Calculated properties

Within PBEsol, an atomically thin sheet of As2Se3 (biaxially strained in plane by -1.2%) is found to have an electron affinity (EA) of 4.24 eV.
Au4TeSe5 [I4/m] (lattice parameters set to Ag4TeSe5 values) was studied in PBEsol, where its DOS within ~0.2 eV of EF equals 0.427 states/eV per atom.
Within PBEsol, CrGa [P2_1] (remark: doubtful: it relaxed to a cell whose proportions differ from the given one's by over 8%) is found to have a DOS within ~0.2 eV of EF of 0.443 states/eV per atom and a max. atomic spin moment ms of 1.717 μ_B.
TaW5Mo [Fmm2] was studied in PBEsol, where its formation energy per atom equals -0.04 eV per atom.
YCuGeS3 [P2_1/m] (lattice parameters set to YCuSnS3 values) was studied in MS2, where its calculated lowest direct band-gap energy E_dir equals 1.323 eV.
HfMnIrGe [F-43m] was studied in MS2, where its formation energy per atom equals -0.54 eV per atom.
Within LAK, LaBiIn2O6 [P-6m2] (remark: doubtful: it includes the strain energy of another functional's geometry) is found to have a formation energy per atom of -2.27 eV per atom.
Within r²SCAN+D3(BJ), SnGeS2Se2 [Cm] (+1% biaxial strain in the (100) plane) (remark: doubtful) is found to have an electron effective mass of 0.36 m_e.
Within r²SCAN+rVV10, ZrTi3Co2Ni2Ge4 [Pm] (at p = 1.5 GPa) is found to have a volume of 13.9 Å³/atom.
Cd2PtSn [Cmc21] (+1% uniaxial strain along [001]) was studied in PET-OMat-S (machine-learned potential), where its volume equals 21.7 Å³/atom.
Cu3S2Se [P-4m2] was studied in HSE06, where its calculated bandgap energy equals 0.00 eV.
Within PBEsol, MgLa2HfO6 [R3] is found to have a calculated bandgap energy of 4.42 eV.
Ni6HfGe4 [P-6m2] was studied in PBEsol, where its DOS within ~0.4 eV of EF equals 0.502 states/eV per atom, its VRH shear modulus G equals 61.99 GPa, its Hill Young's modulus EH equals 167.4 GPa, its elastic constant C11 equals 254.8 GPa, its elastic constant C12 equals 154.9 GPa and its elastic constant C13 equals 146.3 GPa.
V4Ga2GeC [P-3m1] was studied in rMS-RPBEl (remark: doubtful: it includes the strain energy of another functional's geometry), where its formation energy per atom equals -0.34 eV per atom.
Within TM, Mn2Ir5Rh5 [Pmmm] (+4.5% shear strain between [010] and [100]) is found to have a DOS within ~0.4 eV of EF of 1.018 states/eV per atom, a spin polarisation in the vicinity of the Fermi level of 24.35 % and a max. atomic spin moment ms of 2.909 μ_B.
C7H3ClN2O2 [P-1] (at p = 4.5 GPa) was studied in r²SCAN+D3(BJ), where its volume equals 10.0 Å³/atom. When C7H3ClN2O2 (P-1) at ambient pressure is measured, the volume is 12.91 Å³/atom (294 K, diffraction).